DFT results

## In2SeS in R3m
PBE+D3(BJ) results
unit-cell parameter a: 3.957 Å
unit-cell parameter c: 24.51 Å
crystal density: 5.105 g/cc
average nearest-neighbor distance: 2.598 Å

## HfAsI in P3m1, trigonal, (0001)-plane biaxial strain: +2%
PBE+D3(BJ) results
unit-cell parameter a: 3.932 Å
unit-cell parameter c: 6.307 Å
crystal density: 7.479 g/cc
average nearest-neighbor distance: 2.749 Å
minimum distance from As to its nearest neighbors: 2.610 Å
longest center-to-vertex distance in the As coordination polyhedron: 2.610 Å

## δ-CsPbI₃ in Pnma, orthorhombic
PBEsol results
unit-cell parameter a: 10.43 Å
lattice constant b: 4.764 Å
unit-cell parameter c: 17.65 Å
crystal density: 5.461 g/cc
average nearest-neighbor distance: 3.293 Å
experiment: a = 10.434, b = 4.79, c = 17.761 Å (293 K, diffraction, on the paper's own axes)

## WMoO₆, atomically thin sheet
r2SCAN results
unit-cell parameter a: 3.707 Å
lattice constant b: 3.822 Å
average nearest-neighbor distance: 1.776 Å
vertical height h between the lowest and highest atoms: 6.347 Å
minimum distance from Mo to its nearest neighbors: 1.669 Å
longest center-to-vertex distance in the Mo coordination polyhedron: 2.091 Å

## NbWCN in P3m1, trigonal
PBE results
unit-cell parameter a: 2.942 Å
unit-cell parameter c: 5.763 Å
crystal density: 11.64 g/cc
average nearest-neighbor distance: 2.203 Å
minimum distance from Nb to its nearest neighbors: 2.269 Å
longest center-to-vertex distance in the Nb coordination polyhedron: 2.273 Å

## GeSi₁₃ in R3m, rhombohedral
PBEsol results
unit-cell parameter a: 3.852 Å
unit-cell parameter c: 66.01 Å
crystal density: 2.571 g/cc
average nearest-neighbor distance: 2.353 Å
minimum distance from Ge to its nearest neighbors: 2.373 Å
longest center-to-vertex distance in the Ge coordination polyhedron: 2.399 Å

## ScIn₂GaO₆ in P6̄m2, hexagonal
PBE results
unit-cell parameter a: 3.428 Å
unit-cell parameter c: 12.42 Å
crystal density: 5.787 g/cc
average nearest-neighbor distance: 2.059 Å
minimum distance from In to its nearest neighbors: 2.230 Å
longest center-to-vertex distance in the In coordination polyhedron: 2.249 Å

## ScAlIn₂N₄ in P2/m, monoclinic, (001)-plane biaxial strain: +2%
PBE results
unit-cell parameter a: 5.635 Å
lattice constant b: 3.266 Å
unit-cell parameter c: 5.495 Å
crystal density: 6.248 g/cc
average nearest-neighbor distance: 2.213 Å
minimum distance from In to its nearest neighbors: 2.312 Å

## alpha-BeCl2 in Ibam, +2.4% biaxial strain in the (001) plane
r2SCAN+D3(BJ) results
unit-cell parameter a: 5.303 Å
lattice constant b: 9.970 Å
unit-cell parameter c: 5.191 Å
crystal density: 1.934 g/cc
average nearest-neighbor distance: 2.026 Å
minimum distance from Cl to its nearest neighbors: 2.026 Å
experiment: BeCl2 (Ibam): a = 5.285, b = 9.807, c = 5.227 Å (diffraction, on the paper's own axes); unstrained BeCl2 (orthorhombic, Ibam): density 1.899 g/cm³ (298 K)

## HfZr₂S₃Se₃ in P3m1, trigonal, uniaxially strained by -4.5% along [112̄0]
r2SCAN+D3(BJ) results
unit-cell parameter a: 3.695 Å
unit-cell parameter c: 18.18 Å
crystal density: 5.516 g/cc
average nearest-neighbor distance: 2.570 Å
minimum distance from Zr to its nearest neighbors: 2.535 Å
longest center-to-vertex distance in the Zr coordination polyhedron: 2.706 Å

## GaAlSb₂ in C2/m, monoclinic, (001)-plane biaxial strain: +2%
r2SCAN results
unit-cell parameter a: 6.710 Å
lattice constant b: 5.109 Å
unit-cell parameter c: 6.482 Å
crystal density: 5.929 g/cc
average nearest-neighbor distance: 2.857 Å
minimum distance from Sb to its nearest neighbors: 2.835 Å

## Rb₂K₃Cl₅ in C2/m, monoclinic, (001)-plane biaxial strain: +2%
PBEsol results
unit-cell parameter a: 16.41 Å
lattice constant b: 5.450 Å
unit-cell parameter c: 6.486 Å
crystal density: 2.771 g/cc
average nearest-neighbor distance: 3.230 Å
minimum distance from Rb to its nearest neighbors: 3.227 Å

## AlB₂N₃ in P6̄m2, hexagonal
PBE+D3(BJ) results
unit-cell parameter a: 2.701 Å
unit-cell parameter c: 20.30 Å
crystal density: 2.346 g/cc
average nearest-neighbor distance: 1.592 Å

## VTaSe₄ in P6̄m2, hexagonal, (0001)-plane biaxial strain: -2%
PBE+D3(BJ) results
unit-cell parameter a: 3.300 Å
unit-cell parameter c: 12.57 Å
crystal density: 7.671 g/cc
average nearest-neighbor distance: 2.527 Å
minimum distance from V to its nearest neighbors: 2.482 Å
longest center-to-vertex distance in the V coordination polyhedron: 2.482 Å

## TiSnS4, sheet, +1.5% uniaxial strain along a shortest lattice vector
PBE results
unit-cell parameter a: 3.602 Å
lattice constant b: 6.274 Å
average nearest-neighbor distance: 2.490 Å
vertical height h between the lowest and highest atoms: 2.889 Å
minimum distance from Ti to its nearest neighbors: 2.464 Å
longest center-to-vertex distance in the Ti coordination polyhedron: 2.492 Å

## PdNiGe₂ in Pmc2₁, orthorhombic, (001)-plane biaxial strain: -3%
r2SCAN results
unit-cell parameter a: 3.397 Å
lattice constant b: 5.891 Å
unit-cell parameter c: 5.752 Å
crystal density: 8.954 g/cc
average nearest-neighbor distance: 2.393 Å
minimum distance from Ge to its nearest neighbors: 2.370 Å

## PdNiSi₂ in Pmn2₁, orthorhombic, uniaxially strained by -1.5% along [010]
PBE results
unit-cell parameter a: 3.441 Å
lattice constant b: 5.354 Å
unit-cell parameter c: 5.922 Å
crystal density: 6.737 g/cc
average nearest-neighbor distance: 2.355 Å
minimum distance from Ni to its nearest neighbors: 2.362 Å

## Zr₉Fe₆CoIn₁₄ in Fm3̄m, cubic
PBE results
unit-cell parameter a: 13.36 Å

## Ru₄RhCo₃ in Pmm2, orthorhombic, (001)-plane biaxial strain: +2%
PBEsol results
unit-cell parameter a: 2.688 Å
lattice constant b: 4.196 Å
unit-cell parameter c: 8.900 Å
crystal density: 11.31 g/cc
average nearest-neighbor distance: 2.562 Å
minimum distance from Co to its nearest neighbors: 2.522 Å

## HfTi4N5 in R-3m, +1.5% uniaxial strain along [11-20]
PBE results
unit-cell parameter a: 3.062 Å
unit-cell parameter c: 37.07 Å
crystal density: 7.219 g/cc
average nearest-neighbor distance: 2.143 Å
minimum distance from N to its nearest neighbors: 2.128 Å
longest center-to-vertex distance in the N coordination polyhedron: 2.225 Å

## FeI₂, atomically thin sheet
PBEsol results
unit-cell parameter a: 3.914 Å
average nearest-neighbor distance: 2.775 Å
vertical height h between the lowest and highest atoms: 3.220 Å

## La4Zr3O12 in R-3, -0.5% biaxial strain in the (0001) plane
PBEsol results
unit-cell parameter a: 5.776 Å
unit-cell parameter c: 26.53 Å
crystal density: 6.638 g/cc
average nearest-neighbor distance: 2.134 Å
minimum distance from Zr to its nearest neighbors: 2.043 Å
longest center-to-vertex distance in the Zr coordination polyhedron: 2.156 Å

## WTa₃O₈ in Pmmm, orthorhombic, uniaxially strained by -1.6% along [100]
PBE results
unit-cell parameter a: 2.800 Å
lattice constant b: 7.093 Å
unit-cell parameter c: 7.107 Å
crystal density: 10.05 g/cc
average nearest-neighbor distance: 2.021 Å
minimum distance from Ta to its nearest neighbors: 2.017 Å

## SiGe in R3̄m, rhombohedral
PBE results
unit-cell parameter a: 3.967 Å
unit-cell parameter c: 19.45 Å
crystal density: 3.785 g/cc
average nearest-neighbor distance: 2.420 Å
shortest distance between silicon and a neighbouring atom: 2.409 Å

## SrHfZn6Ge3 in P-6, +0.8% biaxial strain in the (0001) plane
PBEsol results
unit-cell parameter a: 7.532 Å
unit-cell parameter c: 3.950 Å
crystal density: 7.496 g/cc
average nearest-neighbor distance: 2.617 Å
minimum distance from Zn to its nearest neighbors: 2.520 Å
longest center-to-vertex distance in the Zn coordination polyhedron: 2.983 Å

## tetradymite-type Sb2SeTe2 in R-3m
PBE+D3(BJ) results
unit-cell parameter a: 4.188 Å
unit-cell parameter c: 29.31 Å
crystal density: 6.465 g/cc
average nearest-neighbor distance: 2.987 Å
minimum distance from Se to its nearest neighbors: 2.994 Å
longest center-to-vertex distance in the Se coordination polyhedron: 2.994 Å
experiment: a = 4.178, c = 29.896 Å (rhombohedral tetradymite, 300 K, hexagonal setting, powder XRD)

## Ti2VTa2C5 in R-3m, +0.75% biaxial strain in the (0001) plane
r2SCAN results
unit-cell parameter a: 3.106 Å
unit-cell parameter c: 37.39 Å
crystal density: 9.069 g/cc
average nearest-neighbor distance: 2.175 Å
minimum distance from C to its nearest neighbors: 2.135 Å
longest center-to-vertex distance in the C coordination polyhedron: 2.216 Å

## K₂SbNbO₆ in Pmm2, orthorhombic, (100)-plane biaxial strain: -2%
PBEsol results
unit-cell parameter a: 4.011 Å
lattice constant b: 7.770 Å
unit-cell parameter c: 3.925 Å
crystal density: 5.279 g/cc
average nearest-neighbor distance: 2.122 Å
minimum distance from Nb to its nearest neighbors: 1.942 Å

## ZrNbN₂ in P6̄m2, hexagonal
PBE results
unit-cell parameter a: 3.070 Å
unit-cell parameter c: 5.571 Å
crystal density: 7.746 g/cc
average nearest-neighbor distance: 2.237 Å
minimum distance from Nb to its nearest neighbors: 2.218 Å
longest center-to-vertex distance in the Nb coordination polyhedron: 2.218 Å

## NdGaGe in P6̄m2, hexagonal
PBE results
remark: not the ground state
unit-cell parameter a: 4.260 Å
unit-cell parameter c: 4.356 Å
crystal density: 6.950 g/cc
average nearest-neighbor distance: 2.735 Å

## Sn2GeSi in Pmm2
PBE results
unit-cell parameter a: 4.287 Å
lattice constant b: 4.342 Å
unit-cell parameter c: 6.183 Å
crystal density: 4.880 g/cc
average nearest-neighbor distance: 2.586 Å

## Ga in Cmce, orthorhombic, (100)-plane biaxial strain: +0.5%
PBEsol results
remark: doubtful: the k-mesh, or the interpolation on it, may be too coarse
unit-cell parameter a: 4.517 Å
crystal density: 5.942 g/cc
average nearest-neighbor distance: 2.497 Å
minimum distance from Ga to its nearest neighbors: 2.497 Å
longest center-to-vertex distance in the Ga coordination polyhedron: 2.783 Å
ε_⊥ (normal to the (100) plane): -0.665 %
experiment: Ga (A11, Cmce): a = 4.52 Å (293 K, on the paper's own axes); unstrained Ga (orthorhombic, Cmce): density 5.904 g/cm³ (302.8 K, solid)